{"formula": "ZrTe2 (zirconium ditelluride)", "case": "2D slab, ε_biax = +1.5% in plane", "xc": "PBEsol", "electronic DOS in a window of about ±0.2 eV centered on the Fermi energy [states/eV per atom]": 0.283, "mean in-plane 2D stress (positive = tensile) [N/m]": 0.664}
{"formula": "B19′ NiTi", "case": "-3% equibiaxial strain in (010)", "xc": "PBE", "electronic DOS in a window of about ±0.2 eV centered on the Fermi energy [states/eV per atom]": 0.778, "Fermi-surface average of vF [10⁵ m/s]": 1.885, "energy relative to the unstrained structure [meV per atom]": 15.26, "average in-plane stress (σxx + σyy)/2 (tensile > 0) [GPa]": -6.126}
{"formula": "VZrSe4", "case": "2D slab", "xc": "PBE+rVV10L", "electronic DOS in a window of about ±0.2 eV centered on the Fermi energy [states/eV per atom]": 0.492, "spin polarisation near the Fermi level [%]": 79.57, "largest atomic spin magnetic moment [μ_B]": 1.207}
{"formula": "TaNbSi2", "sg": "R-3m", "case": "at 8 GPa", "xc": "WC", "electronic DOS in a window of about ±0.2 eV centered on the Fermi energy [states/eV per atom]": 0.620, "Fermi-surface average of vF [10⁵ m/s]": 5.139}
{"formula": "cubic SrNbO3", "case": "uniaxial strain ∥ [110]: -1.5%", "xc": "PBE", "electronic DOS in a window of about ±0.2 eV centered on the Fermi energy [states/eV per atom]": 0.250, "energy relative to the unstrained structure [meV per atom]": 1.687, "applied uniaxial stress (σ > 0 for tension) [GPa]": -2.675}
{"formula": "Sn2SbTaO6", "sg": "Pmm2, #25", "xc": "PBEsol", "electronic DOS in a window of about ±0.2 eV centered on the Fermi energy [states/eV per atom]": 0.230}
{"formula": "rock-salt ZrN", "sg": "Fm-3m", "xc": "PBE", "electronic DOS in a window of about ±0.2 eV centered on the Fermi energy [states/eV per atom]": 0.342, "Fermi-surface average of vF [10⁵ m/s]": 9.986, "polarization-averaged intraband plasma energy [eV]": 8.714, "product of resistivity and electron mean free path, averaged over directions [10⁻¹⁶ Ω m²]": 6.690, "experiment": "ZrN (Fm-3m): plasma energy 7.66 eV (film, 295 K, Drude-Lorentz fit to published optical spectra)"}
{"formula": "ZrS2 (zirconium(IV) sulfide)", "sg": "P-3m1, #164", "case": "cell parameters taken from TiS2", "xc": "vdW-DF-cx", "electronic DOS in a window of about ±0.2 eV centered on the Fermi energy [states/eV per atom]": 0.119}
{"formula": "LiPtF6", "sg": "R-3, #148", "xc": "LDA", "electronic DOS in a window of about ±0.2 eV centered on the Fermi energy [states/eV per atom]": 0.957}
{"formula": "TiTaNbC3", "sg": "I4mm", "case": "+0.5% uniaxial strain along [110]", "xc": "PBE", "electronic DOS in a window of about ±0.2 eV centered on the Fermi energy [states/eV per atom]": 0.334, "energy relative to the unstrained structure [meV per atom]": 0.467, "applied uniaxial stress (σ > 0 for tension) [GPa]": 2.986}
{"formula": "Ag2B", "sg": "P42/mnm, #136", "xc": "PBE", "electronic DOS in a window of about ±0.2 eV centered on the Fermi energy [states/eV per atom]": 0.370}
{"formula": "Zr2VCN2", "sg": "P-3m1, #164", "xc": "PBE", "remark": "doubtful", "electronic DOS in a window of about ±0.2 eV centered on the Fermi energy [states/eV per atom]": 0.457, "polarization-averaged intraband plasma energy [eV]": 4.040, "intraband plasma energy for polarisation parallel to the basal plane [eV]": 4.082, "c-axis unscreened plasma energy [eV]": 3.955, "product of resistivity and electron mean free path, averaged over directions [10⁻¹⁶ Ω m²]": 13.87, "basal-plane ρλ [10⁻¹⁶ Ω m²]": 12.19}
{"formula": "ReSTe", "sg": "R3m", "case": "at 1.5 GPa", "xc": "PBE+D3(BJ)", "electronic DOS in a window of about ±0.2 eV centered on the Fermi energy [states/eV per atom]": 0.716, "Fermi-surface average of vF [10⁵ m/s]": 3.379}
{"formula": "NbW3", "sg": "Cmmm, #65", "xc": "LDA", "electronic DOS in a window of about ±0.2 eV centered on the Fermi energy [states/eV per atom]": 0.407, "Fermi-surface average of vF [10⁵ m/s]": 7.325}
{"formula": "TiMo6Al", "sg": "Pm-3", "case": "+1.5% uniaxial strain along [111]", "xc": "RPBE", "electronic DOS in a window of about ±0.2 eV centered on the Fermi energy [states/eV per atom]": 0.748, "energy relative to the unstrained structure [meV per atom]": 2.101, "applied uniaxial stress (σ > 0 for tension) [GPa]": 2.712}
{"formula": "AgInHf2O6", "sg": "P4/mmm, #123", "xc": "SCAN", "remark": "doubtful", "electronic DOS in a window of about ±0.2 eV centered on the Fermi energy [states/eV per atom]": 0.067}
{"formula": "antiperovskite Sc3InC", "sg": "Pm-3m", "xc": "LDA", "remark": "doubtful", "electronic DOS in a window of about ±0.2 eV centered on the Fermi energy [states/eV per atom]": 0.165}
{"formula": "VZrS2Se2", "case": "sheet", "xc": "PBE", "electronic DOS in a window of about ±0.2 eV centered on the Fermi energy [states/eV per atom]": 0.518, "spin polarisation near the Fermi level [%]": 82.62, "largest atomic spin magnetic moment [μ_B]": 1.100}
{"formula": "Ge2InGaTe5", "sg": "P3m1", "case": "+2.25% biaxial strain in the (0001) plane, other dimensions held", "xc": "rev-vdW-DF2", "remark": "doubtful", "electronic DOS in a window of about ±0.2 eV centered on the Fermi energy [states/eV per atom]": 0.322}
{"formula": "AgSbSe2 (silver antimony selenide)", "sg": "P4/mmm, #123", "case": "uniaxial strain ∥ [110]: +0.75%", "xc": "PBEsol", "electronic DOS in a window of about ±0.2 eV centered on the Fermi energy [states/eV per atom]": 0.273, "Fermi-surface average of vF [10⁵ m/s]": 4.435, "energy relative to the unstrained structure [meV per atom]": 0.381, "applied uniaxial stress (σ > 0 for tension) [GPa]": 0.820}
{"formula": "rock-salt InN", "sg": "Fm-3m", "xc": "rVV10", "remark": "doubtful", "electronic DOS in a window of about ±0.2 eV centered on the Fermi energy [states/eV per atom]": 0.036}
{"formula": "ZnSnN2 (zinc tin nitride)", "sg": "P-6m2, #187", "xc": "PBE+D3(BJ)", "electronic DOS in a window of about ±0.2 eV centered on the Fermi energy [states/eV per atom]": 0.262, "Fermi-surface average of vF [10⁵ m/s]": 2.861}
{"formula": "beta1-NiZn", "xc": "PBEsol", "electronic DOS in a window of about ±0.2 eV centered on the Fermi energy [states/eV per atom]": 0.313, "Fermi-surface average of vF [10⁵ m/s]": 7.230}
{"formula": "HfNb2CN2", "sg": "P3m1", "case": "+6.75% shear strain between [1-100] and [0001]", "xc": "optB88-vdW", "electronic DOS in a window of about ±0.2 eV centered on the Fermi energy [states/eV per atom]": 0.409}